First-principles data

Experiment gives SiAs2 (Pa-3) a = 6.023 Å (diffraction). Calculations on pyrite-type SiAs2 in Pa-3 with r²SCAN+rVV10 yield a length of lattice vector a of 6.036 Å.
Experimentally, Ge3N4 (P63/m) has a = 8.038, c = 3.074 Å (powder). With B3LYP, we obtain for beta-Ge3N4 in P63/m a length of lattice vector a of 8.097 Å and a c-axis length of 3.104 Å.
In the lab, NaInTe2 (I4/mcm) shows a = 8.33, c = 7.27 Å. With r²SCAN+D4, we obtain for sodium indium telluride (NaInTe₂) in I4/mcm, #140 a length of lattice vector a of 8.314 Å and a c-axis length of 7.218 Å.
Experimentally, CsAu (Pm-3m) has a = 4.258 Å (single crystal, single-crystal structure refinement). Calculations on CsCl-type CsAu with B3LYP yield a length of lattice vector a of 4.522 Å.
In experiments on ReCl3 (R-3m), a = 10.33, c = 20.36 Å (diffraction). With HSEsol, we obtain for rhenium chloride (ReCl₃) in R3̄m, #166 (remark: it relaxed far from the starting structure) a length of lattice vector a of 10.107 Å and a c-axis length of 23.172 Å.
In experiments on BaLa2ZnO5 (I4/mcm), a = 6.91, c = 11.598 Å (diffraction). With DFT-HSE06, we obtain for BaLa2ZnO5 in I4/mcm a length of lattice vector a of 6.892 Å and a c-axis length of 11.591 Å.
When TiAg (P4/nmm) is measured, a = 2.903 Å. Calculations on B11 TiAg in P4/nmm with DFT-HSE06 yield a length of lattice vector a of 2.885 Å and a c-axis length of 8.321 Å.
In experiments on Ni3P (I-4), a = 8.953 Å (Ni3P type, XRD). Calculations on Ni3P in I-4 with BEEF-vdW yield a length of lattice vector a of 8.999 Å and a c-axis length of 4.403 Å.
When LaRu4Sb12 (Im-3) is measured, a = 9.27 Å (X-ray diffraction). Calculations on lanthanum ruthenium antimonide (LaRu₄Sb₁₂) in Im3̄, #204 with DFT (LDA) yield a length of lattice vector a of 9.206 Å.
With vdW-DF2, we obtain for thallium telluride (Tl₂Te₃) in Cc, #9 a length of lattice vector a of 12.535 Å, a b-axis lattice constant of 7.226 Å, a c-axis length of 10.933 Å and a ∠(a, c) of 121.85 degrees.
Experiment gives LaPO4 (P21/c) a = 6.839, b = 7.075, c = 6.508 Å (monazite, P21/n setting, powder XRD, on the paper's own axes). With SCAN, we obtain for monazite LaPO₄ a length of lattice vector a of 6.491 Å, a b-axis lattice constant of 7.082 Å, a c-axis length of 8.281 Å and a ∠(a, c) of 126.39 degrees.
When AgInO2 (R-3m) is measured, a = 3.276, c = 18.875 Å (3-layer polytype, powder X-ray diffraction). Calculations on delafossite AgInO₂ with BEEF-vdW yield a length of lattice vector a of 3.352 Å and a c-axis length of 19.266 Å.
With DFT (LDA), we obtain for Mg2GeSe4 in Pnma a length of lattice vector a of 13.257 Å, a b-axis lattice constant of 7.729 Å and a c-axis length of 6.247 Å.
In experiments on CaTe (Fm-3m), a = 6.35 Å (NaCl type, 298 K). With rVV10, we obtain for rock-salt CaTe in Fm-3m a length of lattice vector a of 6.403 Å.
As measured, Ba3P3O10Cl (Pca21) has a = 14.277, b = 5.597, c = 14.159 Å (293 K, diffraction, on the paper's own axes). With revPBE, we obtain for Ba₃P₃O₁₀Cl in Pca2₁, #29 a length of lattice vector a of 14.692 Å, a b-axis lattice constant of 5.740 Å and a c-axis length of 14.589 Å.
Experimentally, LuAu2 (I4/mmm) has a = 3.623, c = 8.875 Å (MoSi2 type). With r²SCAN+D4, we obtain for intermetallic LuAu₂ in I4/mmm, #139 a length of lattice vector a of 3.637 Å and a c-axis length of 8.883 Å.
With vdW-DF2, we obtain for ScCu2 in I4/mmm a length of lattice vector a of 3.422 Å and a c-axis length of 8.421 Å.
In the lab, Y5Sn3 (P63/mcm) shows a = 8.902, c = 6.536 Å (precipitate in Ti alloy). With MS2, we obtain for intermetallic Y₅Sn₃ in P6₃/mcm, #193 a length of lattice vector a of 9.048 Å and a c-axis length of 6.645 Å.
In experiments on Y2Ti2O7 (Fd-3m), a = 10.095 Å (pyrochlore, X-ray diffraction). Calculations on pyrochlore Y₂Ti₂O₇ with optB86b-vdW yield a length of lattice vector a of 10.100 Å.
Experiment gives BiI3 (R-3) a = 7.525, c = 20.72 Å (rhombohedral layered, hexagonal setting, X-ray diffraction). Calculations on rhombohedral BiI3 in R-3 with PBE0 yield a length of lattice vector a of 7.745 Å and a c-axis length of 22.991 Å.
When InBr3 (C2/m) is measured, a = 6.646, b = 11.641, c = 6.633 Å (diffraction, on the paper's own axes). With DFT-PBEsol, we obtain for indium bromide (InBr₃) in C2/m, #12 a length of lattice vector a of 6.768 Å, a b-axis lattice constant of 11.713 Å, a c-axis length of 6.922 Å and a ∠(a, c) of 108.03 degrees.
Experiment gives LaSe (Fm-3m) a = 6.066 Å (NaCl type). Calculations on rock-salt LaSe with PBE+D3 yield a length of lattice vector a of 6.034 Å.
In experiments on HoAu2 (I4/mmm), a = 3.676, c = 8.934 Å (CaC2 type). Calculations on intermetallic HoAu₂ in I4/mmm, #139 with HSE06+D3 yield a length of lattice vector a of 3.625 Å and a c-axis length of 8.862 Å.
Measurements on CrH (P63/mmc) find a = 2.719, c = 4.433 Å (powder, 8 K, neutron diffraction). With DFT-PBEsol, we obtain for anti-NiAs-type CrH a length of lattice vector a of 2.645 Å and a c-axis length of 4.298 Å.